Simulation summary

compound & space group & method & result & measured \\
\hline
CdZnTeSe & R3m, rhombohedral & r²SCAN+rVV10 & distance to the next valence band 0.00 eV & - \\
SrPd2P4 & Fddd, orthorhombic & DFT-r2SCAN & absorption of a small sphere in water (400 to 700 nm) 16 μm²/μm³; absorption of a small sphere in water (700 to 1350 nm) 8.5 μm²/μm³ & - \\
K4PuF10 & C2/m & r²SCAN+U & electrons per atom (filled shells, F 2p) 5.5; band centre from the valence band top (filled shells, F 2p) -1.38 eV & - \\
CaNb2O3(PO4)2 & C2/c, monoclinic & DFT-r2SCAN & shear modulus 52.7 GPa; Young's modulus 133 GPa; Poisson ratio 0.26; density 3.65 g/cm³; hydrostatic bulk modulus 89.1 GPa; universal anisotropy index 0.73 & - \\
SnS2 & Ibam & DFT-HSE06 & computed band gap 3.03 eV & SnS2 (P-3m1): band gap = 2.28 eV (single crystal, XPS and inverse photoemission) \\
Sr3Ca4Zn & P4/mmm & DFT-r2SCAN & nearest neighbours (Ca–Zn) 3.25 Å; nearest neighbours (Ca–Ca) 3.45 Å; nearest neighbours (Sr–Sr) 3.90 Å & - \\
Ti4Ni2Zn5 & P2/m & DFT-r2SCAN & site moments (Ni) -0.08 μB & - \\
PdSbSe & P213, cubic & DFT-r2SCAN & wavelength (dip in reflectance) 480 nm; reflectance (dip in reflectance) 43 % & - \\
RaMgGe & P4/nmm, tetragonal & DFT-r2SCAN & sunlight absorbed by an opaque piece 54 %; daylight through a 10 nm film 22 %; width of hyperbolic range 0.00 eV; mean interband ε2 from 800 to 2500 nm 5.4 & - \\
V7Co & I4/mmm, tetragonal & DFT-r2SCAN & unscreened plasma energy of free electrons 4.66 eV; least unscreened plasma energy over polarisations 3.65 eV; lowest plasmon 11.13 eV; plasmonic quality −ε1/ε2 at 633 nm 0.28; sunlight absorbed by an opaque piece 34 %; daylight through a 10 nm film 19 % & - \\
Ba2Au3Sb & Fmmm & DFT-r2SCAN & unscreened plasma energy of free electrons 2.82 eV; least unscreened plasma energy over polarisations 1.05 eV; lowest plasmon 8.60 eV; plasmonic quality −ε1/ε2 at 633 nm 0.09; sunlight absorbed by an opaque piece 54 %; daylight through a 10 nm film 42 % & - \\
Au2CuSi & Imm2, orthorhombic & DFT-r2SCAN & volume 16.6 Å³ per atom & - \\